First-principles data

crystal; symmetry; case; lab value; method; remark; result
TiNiSi₂; P4/mmm; +1.6% uniaxial strain along [001]; -; PBEsol; -; "DOS near E_F (about ±0.2 eV) 0.495 states/eV per atom; mean magnitude of the group velocity on the Fermi surface 4.193 10⁵ m/s; strain energy 1.955 meV per atom; applied uniaxial stress (σ > 0 for tension) 3.319 GPa"
Sn₂PbSi; R3m; -; -; TPSS; -; "DOS near E_F (about ±0.2 eV) 0.167 states/eV per atom; mean magnitude of the group velocity on the Fermi surface 5.977 10⁵ m/s"
Mo6RuNi; Pm-3; -4.5% uniaxial strain along [001], other dimensions held; -; PBEsol; -; "DOS near E_F (about ±0.2 eV) 1.215 states/eV per atom; strain energy 53.53 meV per atom; applied uniaxial stress (σ > 0 for tension) -27.48 GPa"
NiSbTe4; P2/m; +1.6% biaxial strain in the (010) plane; -; PBE+D3(BJ); -; "DOS near E_F (about ±0.2 eV) 0.593 states/eV per atom; strain energy 4.156 meV per atom; ⟨σ_∥⟩ (tension positive) 1.536 GPa"
WPdGe; P4/nmm; -; -; PBEsol; -; DOS near E_F (about ±0.2 eV) 0.598 states/eV per atom
MnFeCo₆; P4/mmm; -1.2% biaxial strain in the (100) plane; -; PBEsol; -; "DOS near E_F (about ±0.2 eV) 1.508 states/eV per atom; maximum spin magnetic moment on a single atom 2.298 Bohr magnetons; ⟨σ_∥⟩ (tension positive) -2.778 GPa"
Fe (iron); Fm3̄m; -; -; r²SCAN; doubtful; "DOS near E_F (about ±0.2 eV) 1.543 states/eV per atom; mean magnitude of the group velocity on the Fermi surface 3.891 10⁵ m/s"
HfSi4C3Ge2; I-4m2; -3% uniaxial strain along [001], other dimensions held; -; TPSS; -; DOS near E_F (about ±0.2 eV) 0.274 states/eV per atom
WMoO2S2; P-6m2; +2% biaxial strain in the (0001) plane; -; r²SCAN+rVV10; -; DOS near E_F (about ±0.2 eV) 0.136 states/eV per atom
B27 titanium monosilicide; -; +3.6% shear strain between [100] and [010]; -; PBEsol; -; DOS near E_F (about ±0.2 eV) 0.318 states/eV per atom
RuFe; Pm3̄m; -; -; LAK; -; "DOS near E_F (about ±0.2 eV) 0.979 states/eV per atom; mean magnitude of the group velocity on the Fermi surface 2.959 10⁵ m/s; spin polarization P close to the Fermi level 84.90 %; maximum spin magnetic moment on a single atom 3.222 Bohr magnetons"
TaZn₂; Cmmm; -; -; PW91; -; DOS near E_F (about ±0.2 eV) 0.289 states/eV per atom
As2FeAlSe6; R3m; -; -; LDA; -; "DOS near E_F (about ±0.2 eV) 0.589 states/eV per atom; spin polarization P close to the Fermi level -39.11 %; maximum spin magnetic moment on a single atom 2.150 Bohr magnetons"
HfTaNbC₃; P3m1; -3% uniaxial strain along [0001]; -; PBE; -; "DOS near E_F (about ±0.2 eV) 0.264 states/eV per atom; strain energy 15.43 meV per atom; applied uniaxial stress (σ > 0 for tension) -13.65 GPa"
RuMo₂Si₆; P3̄m1; on the lattice of RuCo2Si6; -; LDA; -; DOS near E_F (about ±0.2 eV) 0.631 states/eV per atom
WIrO₆; P4/mmm; -; -; PBE; -; DOS near E_F (about ±0.2 eV) 0.387 states/eV per atom
WReS4; P-6m2; at 1 GPa; -; LDA; -; "DOS near E_F (about ±0.2 eV) 0.604 states/eV per atom; maximum spin magnetic moment on a single atom 0.000 Bohr magnetons"
Ru₅Pt; P6̄m2; -; -; PBE+SOC; -; DOS near E_F (about ±0.2 eV) 0.972 states/eV per atom
InAlSe₃; P6₃/mmc; -; -; PBE+SOC; doubtful; DOS near E_F (about ±0.2 eV) 0.018 states/eV per atom
β-Sn-type indium antimonide; -; -; -; LDA; -; "DOS near E_F (about ±0.2 eV) 0.395 states/eV per atom; mean magnitude of the group velocity on the Fermi surface 12.28 10⁵ m/s"
WTiP₂I₂; P6̄m2; -; -; rev-vdW-DF2; -; DOS near E_F (about ±0.2 eV) 1.377 states/eV per atom
PtOS; P4/nmm; -; -; PBEsol; -; DOS near E_F (about ±0.2 eV) 0.511 states/eV per atom
Ru₂Co₂CuAl₃; P2/m; +1.5% biaxial strain in the (001) plane; -; PBE; -; "DOS near E_F (about ±0.2 eV) 0.993 states/eV per atom; strain energy 4.474 meV per atom; ⟨σ_∥⟩ (tension positive) 3.778 GPa"
B2 nickel monoaluminide; Pm3̄m; -; shear modulus 71.5 GPa (polycrystal, 295 K), Young's modulus 188 GPa, Poisson's ratio 0.313 (298 K); PBE; -; "DOS near E_F (about ±0.2 eV) 0.425 states/eV per atom; mean magnitude of the group velocity on the Fermi surface 7.260 10⁵ m/s; modulus of rigidity (Hill average) 71.82 GPa; aggregate Young's modulus Y (VRH) 187.3 GPa; energy per atom referenced to the CuPt-type structure -241.5 meV per atom; ν (Hill average) 0.304"
Pt3PdGeSi3; Pm; +1% biaxial strain in the (010) plane; -; AM05; -; "DOS near E_F (about ±0.2 eV) 0.247 states/eV per atom; strain energy 1.978 meV per atom; ⟨σ_∥⟩ (tension positive) 2.183 GPa"
Ag₂PdSn; Pm; on the lattice of Ag2CuSn; -; PBE; -; DOS near E_F (about ±0.2 eV) 0.386 states/eV per atom
Ba₆PtSnO₂; P4/mmm; -; -; PBE; -; DOS near E_F (about ±0.2 eV) 0.554 states/eV per atom
TiNiGe₂Si₂; C2; -; -; PBEsol; -; DOS near E_F (about ±0.2 eV) 0.568 states/eV per atom
MoGeSi; I4mm; +2.4% biaxial strain in the (001) plane; -; AM05; doubtful: the average over energy may be far from the value at the Fermi level itself, and can even change the other way; DOS near E_F (about ±0.2 eV) 0.111 states/eV per atom
Pd3Au3Sn2; Pmm2; -0.8% biaxial strain in the (001) plane; -; r²SCAN; -; "DOS near E_F (about ±0.2 eV) 0.374 states/eV per atom; strain energy 0.801 meV per atom; ⟨σ_∥⟩ (tension positive) -0.858 GPa"
Cu6Ir3Pt; P-6m2; +1.2% biaxial strain in the (0001) plane; -; PBEsol; -; "DOS near E_F (about ±0.2 eV) 0.973 states/eV per atom; ⟨σ_∥⟩ (tension positive) 5.281 GPa"
Co₂RhPt; P3m1; -; -; PBE; -; "DOS near E_F (about ±0.2 eV) 1.086 states/eV per atom; spin polarization P close to the Fermi level -28.95 %; maximum spin magnetic moment on a single atom 1.972 Bohr magnetons"